Computed values

Formula & Symmetry & System & Theory & Remark & Result & experiment \\
\hline
Ba2 Ga1 O4 & No. 139 & - & SevenNet-l3i5 (machine-learned potential) & - & lowest q = 0 optical phonon frequency ν$_{opt}$ (minus sign if imaginary) 85.87 cm^-1 & - \\
Be1 Cu2 Ge1 O4 & No. 82 & - & DFT-PBEsol & - & lowest q = 0 optical phonon frequency ν$_{opt}$ (minus sign if imaginary) -67.07 cm^-1 & - \\
Br2 Cl4 K2 Te1 & No. 139 & - & DFT-PBEsol & - & lowest q = 0 optical phonon frequency ν$_{opt}$ (minus sign if imaginary) -50.35 cm^-1; mean high-frequency relative permittivity 3.727; mean long-wavelength refractive index 1.930; birefringence n$_{∥}$ − n$_{⊥}$ relative to the optic axis 0.127 & - \\
Ag1 Al1 Mo1 Pt1 & No. 216 & - & DFT-HSE06 & - & lowest q = 0 optical phonon frequency ν$_{opt}$ (minus sign if imaginary) 105.2 cm^-1 & - \\
Cu3In2 & Cmce & - & PET-OMAD-S (machine-learned potential) & - & lowest q = 0 optical phonon frequency ν$_{opt}$ (minus sign if imaginary) -48.31 cm^-1 & - \\
CsNa2As & Fm-3m & - & DFT-r2SCAN & - & lowest q = 0 optical phonon frequency ν$_{opt}$ (minus sign if imaginary) 68.42 cm^-1 & - \\
NaBiTi2O6 & C2/c & - & DFT-PBEsol & - & lowest q = 0 optical phonon frequency ν$_{opt}$ (minus sign if imaginary) 31.92 cm^-1; mean high-frequency relative permittivity 4.462; mean long-wavelength refractive index 2.112 & Na0.5Bi0.5TiO3 (alloy, R3c): refractive index 2.346 (film, at 2066 nm, ellipsometry) \\
Ti4AlC2O & P-6m2 & - & DFT-PBEsol & - & lowest q = 0 optical phonon frequency ν$_{opt}$ (minus sign if imaginary) 108.6 cm^-1 & - \\
AlB2-type CrB2 & P6/mmm & +1.5% biaxial strain in the (0001) plane & PET-OMat-S (machine-learned potential) & - & lowest q = 0 optical phonon frequency ν$_{opt}$ (minus sign if imaginary) 389.6 cm^-1 & - \\
mercurous fluoride & No. 139 & under 1 GPa pressure & vdW-DF-cx & - & lowest q = 0 optical phonon frequency ν$_{opt}$ (minus sign if imaginary) 33.21 cm^-1 & - \\
Co10 Cu1 Pd1 & No. 8 & - & EAM (force field) & - & lowest q = 0 optical phonon frequency ν$_{opt}$ (minus sign if imaginary) 88.63 cm^-1 & - \\
nickeline (nickel arsenide) & No. 194 & biaxially strained by -1.5% in the (10$\bar{1}$0) plane & DFT-PBEsol & - & lowest q = 0 optical phonon frequency ν$_{opt}$ (minus sign if imaginary) 110.2 cm^-1 & - \\
La2Si2O7 & P21 & - & SevenNet-0 (machine-learned potential) & - & lowest q = 0 optical phonon frequency ν$_{opt}$ (minus sign if imaginary) 36.59 cm^-1 & - \\
As4 Ca1 Co4 Sr1 & No. 97 & - & PET-OMat-S (machine-learned potential) & doubtful: it relaxed to a cell whose proportions differ from the given one's by over 8% & lowest q = 0 optical phonon frequency ν$_{opt}$ (minus sign if imaginary) -127.2 cm^-1 & - \\
Cr4 Ir4 Ru1 & No. 44 & - & MACE-MPA-0 (machine-learned potential) & - & lowest q = 0 optical phonon frequency ν$_{opt}$ (minus sign if imaginary) 85.89 cm^-1 & - \\
In2 Pd3 Sn3 & No. 166 & - & HISS & - & lowest q = 0 optical phonon frequency ν$_{opt}$ (minus sign if imaginary) -76.15 cm^-1 & - \\